In the lab, BN (cubic, F-43m) shows a thermal conductivity of 6 W/(cm K), or 600 W/(m K) (300 K). In the lab, BN (hexagonal (α-BN), P63/mmc) shows a thermal conductivity of 2.9 W/(m K) (along c). In the lab, BN (hexagonal) shows a thermal conductivity of 3.9 W/(cm K) (polycrystal, in the basal plane, 298 K, compression-annealed pyrolytic, 2.18 g/cm3, 2 deg mosaic spread, steady-state heat flow). At the r²SCAN level, wurtzite boron nitride shows an average lattice thermal conductivity at room temperature of 651.8 W m-1 K-1, a lattice thermal conductivity perpendicular to the c axis at room temperature of 665.5 W m-1 K-1, a c-axis lattice thermal conductivity at room temperature of 624.4 W m-1 K-1 and an average κL at room temperature (isotopically pure) of 1281 W m-1 K-1.
According to r²SCAN, cubic Na₃AuO in Pm-3m has an average lattice thermal conductivity at room temperature of 2.065 W m-1 K-1 and an average κL at room temperature (isotopically pure) of 2.067 W m-1 K-1.
According to PET-OMAD-S (machine-learned potential), Ba2Ca2Sb2O in I4/mmm has an average lattice thermal conductivity at room temperature of 2.563 W m-1 K-1, a lattice thermal conductivity perpendicular to the c axis at room temperature of 3.172 W m-1 K-1, a c-axis lattice thermal conductivity at room temperature of 1.345 W m-1 K-1 and an average κL at room temperature (isotopically pure) of 2.576 W m-1 K-1.
According to r²SCAN, tetragonal ordered Si₀.₅Ge₀.₅C in P-4m2 has an average lattice thermal conductivity at room temperature of 237.7 W m-1 K-1, a lattice thermal conductivity perpendicular to the c axis at room temperature of 256.0 W m-1 K-1 and a c-axis lattice thermal conductivity at room temperature of 201.2 W m-1 K-1.
According to PET-MAD-S 1.6+D3(BJ) (machine-learned potential), GaAlN2 in P-4m2 (at 7.5 GPa) has an average lattice thermal conductivity at room temperature of 137.2 W m-1 K-1, a lattice thermal conductivity perpendicular to the c axis at room temperature of 156.2 W m-1 K-1, a c-axis lattice thermal conductivity at room temperature of 98.99 W m-1 K-1 and an average κL at room temperature (isotopically pure) of 150.0 W m-1 K-1.
In the lab, CaCd2Sb2 (P-3m1) at ambient pressure shows a thermal conductivity of 1.06 W/(m K) (295 K, less the electrons' part, measured total less a negligible Wiedemann-Franz part). According to GGA-PBEsol, trigonal CaCd₂Sb₂ in P-3m1 (at 6 GPa) (remark: doubtful) has an average lattice thermal conductivity at room temperature of 2.342 W m-1 K-1, a lattice thermal conductivity perpendicular to the c axis at room temperature of 2.361 W m-1 K-1, a c-axis lattice thermal conductivity at room temperature of 2.304 W m-1 K-1 and an average κL at room temperature (isotopically pure) of 2.354 W m-1 K-1.
According to PET-MAD-S 1.6 (machine-learned potential), trigonal AlGeO₃ in P-31m (at 2.5 GPa) has an average lattice thermal conductivity at room temperature of 36.06 W m-1 K-1, a lattice thermal conductivity perpendicular to the c axis at room temperature of 42.31 W m-1 K-1, a c-axis lattice thermal conductivity at room temperature of 23.55 W m-1 K-1 and an average κL at room temperature (isotopically pure) of 37.41 W m-1 K-1.
According to PET-OMat-S (machine-learned potential), hexagonal GaAl₂N₃ in P6₃mc (at 12 GPa) has an average lattice thermal conductivity at room temperature of 169.4 W m-1 K-1, a lattice thermal conductivity perpendicular to the c axis at room temperature of 199.4 W m-1 K-1, a c-axis lattice thermal conductivity at room temperature of 109.5 W m-1 K-1 and an average κL at room temperature (isotopically pure) of 180.2 W m-1 K-1.
Measurements on AlN (P63mc) find a thermal conductivity of 285 W/(m K) (295 K), a thermal conductivity of 180 W/(m K) (wurtzite, ceramic) and a thermal conductivity of 170 W/(m K) (packaging ceramic). At the PET-OMat-S (machine-learned potential) level, wurtzite aluminum nitride shows an average lattice thermal conductivity at room temperature of 273.7 W m-1 K-1, a lattice thermal conductivity perpendicular to the c axis at room temperature of 282.2 W m-1 K-1, a c-axis lattice thermal conductivity at room temperature of 256.6 W m-1 K-1 and an average κL at room temperature (isotopically pure) of 274.0 W m-1 K-1.
According to rev-vdW-DF2, 1T-hafnium disulfide in P-3m1 has an average lattice thermal conductivity at room temperature of 12.41 W m-1 K-1, a lattice thermal conductivity perpendicular to the c axis at room temperature of 17.00 W m-1 K-1 and an average κL at room temperature (isotopically pure) of 12.50 W m-1 K-1.
At the r²SCAN level, trigonal ordered Mg₀.₅Zn₀.₅O in P-3m1 shows an average lattice thermal conductivity at room temperature of 7.217 W m-1 K-1, a lattice thermal conductivity perpendicular to the c axis at room temperature of 8.637 W m-1 K-1, a c-axis lattice thermal conductivity at room temperature of 4.377 W m-1 K-1 and an average κL at room temperature (isotopically pure) of 7.381 W m-1 K-1.
At the r²SCAN level, trigonal ordered Zn₀.₅Cd₀.₅Se in P3m1 (1 + 1 superlattice) shows an average lattice thermal conductivity at room temperature of 5.964 W m-1 K-1, a lattice thermal conductivity perpendicular to the c axis at room temperature of 5.962 W m-1 K-1 and an average κL at room temperature (isotopically pure) of 6.109 W m-1 K-1.